Calculated properties

[HISS] GaAlAsSb (Pmm2), (100) surface, 18.8 Å film: calculated smallest direct gap = 1.539 eV
[DFT (r2SCAN)] KMg2Cd2As3 (R-3m), (11-20) surface, 4.4 Å film: surface energy = 0.5 J/m²
[DFT (r2SCAN)] Mg4Se5Zn (I-4m2), (100) facet, 6.2-Å-thick slab: ionization potential = 6.0 eV
[DFT (LDA)] Ba3IrC3N3 (P63/m), (0001) surface, 8.6 Å film: calculated band gap = 0.0 eV
[DFT (PBEsol)] MnPd4 (I4/m), (110) surface, 8.6 Å film (remark: not the ground state): density of states within about 0.2 eV of the Fermi level = 1.286 states/eV per atom, spin polarisation near the Fermi level = 27.52 %, largest spin moment on one atom = 3.967 μB
[DFT (r2SCAN)] V (Im-3m), Co substituting for V, 1 in 32: lattice constant a = 2.972 Å, mean distance from the doped site to its 8 nearest neighbours = 2.550 Å, change in volume per atom = -1.105 %
[DFT (PBEsol)] TiPd4 (I4/m), neutral Ti vacancy, 30-atom cell: density of states within about 0.4 eV of the Fermi level = 0.847 states/eV per atom
[r²SCAN+SOC] SnTi2 (I4/mmm), (001) facet, 9.0-Å-thick slab: surface energy = 2.8 J/m²
[hybrid DFT (HSE06)] HfO4V (P21/c): net moment = 0.2 μB per atom
[DFT (PBEsol)] BaCu2Mg (R-3m), (11-20) facet, 9.0-Å-thick slab: work function = 3.0 eV
[DFT (PBEsol)] FeLa2O6Sn (R-3), (11-20) facet, 11.6-Å-thick slab (remark: not the ground state): electron affinity = 4.0 eV
[DFT (PBEsol)] Ca3In2Mg2, thin (001)-oriented layer, film thickness ~10 Å, plane indexed on the ordered lattice, Li replacing the outermost Ca atoms: mean distance to the nearest neighbour = 3.016 Å, height between the outermost atoms = 7.739 Å, distance from a replaced site to the nearest atom of the rest of the film = 3.010 Å
[HSE12s] Ru2Si (C2/m), (001) surface, 5.4 Å film: work function = 4.5 eV
[HSE12] Al3PtSi2Y3 (P-62m): density of states within about 0.2 eV of the Fermi level = 0.300 states/eV per atom
[r²SCAN+rVV10] NbRh (Pmma), nickel substitutional on rhodium (site 2 of 2), substituted fraction x = 1/12 (remark: doubtful: the average over energy may be far from the value at the Fermi level itself, and can even change the other way): density of states within about 0.4 eV of the Fermi level = 0.844 states/eV per atom
[rev-vdW-DF2] AgAuS (P21/m), neutral gold vacancy, 36-atom supercell, elemental reference states (remark: doubtful: it includes the strain energy of another functional's geometry): defect formation energy = 0.7 eV
[DFT (PBEsol)] Ge2Nb (P6422), (0001) facet, 13.5-Å-thick slab: density of states within about 0.2 eV of the Fermi level = 0.670 states/eV per atom
[hybrid DFT (HSE06)] Ag5Al2 (I4/mmm), (110) facet, 10.8-Å-thick slab: density of states within about 0.2 eV of the Fermi level = 0.296 states/eV per atom
[DFT (r2SCAN)] BaHfS4Sr (I4mm): volume = 27 Å³ per atom
[HSE12] Fr2Se, thin (110)-oriented layer, film thickness ~15 Å: electron affinity = 1.5 eV
[DFT (PBEsol)] Ta5Ti (P-6m2): density of states within about 0.4 eV of the Fermi level = 1.118 states/eV per atom
[DFT (PBEsol)] HgK2P2Rb2 (R-3m), silver substitutional on mercury, substituted fraction x = 1/4: net spin moment of the cell = 1 μB, largest spin moment on one atom = 0.175 μB
[r²SCAN+SOC] Pd4VW (P4/mmm), (110) facet, 7.7-Å-thick slab (remark: doubtful: it includes the strain energy of another functional's geometry): surface energy = 2.2 J/m²
[hybrid DFT (HSE06)] BaSi (Pnma) (remark: doubtful: it includes the strain energy of another functional's geometry): energy of formation = -0.5 eV per atom [measured: BaSi (Cmcm): formation enthalpy -0.519 eV per atom (give or take 0.03, by Knudsen effusion)]